## melilite-type Ba2MnSi2O7
r2SCAN+U results
max. phonon frequency: 1045 cm-1
zone-center wavenumber νLO of the highest longitudinal mode: 1041 cm-1
first moment of the normalized phonon density of states: 398 cm-1
Debye temperature θD from the average phonon frequency: 764 K
largest phonon band gap: 170 cm-1
zero-point vibrational energy (ZPVE): 74.1 meV/atom

## fergusonite cerium niobate
r2SCAN+U and HSE06 results
optical dielectric constant: 4.33
ionic dielectric constant: 23.4
n: 2.08
linear birefringence: 0.111
normal-incidence reflectivity from ε∞: 0.123
electronic dipole polarizability: 10.3 Å³ per formula unit
experiment: electronic permittivity 4.38 (polycrystal, oscillator fit to infrared reflectivity)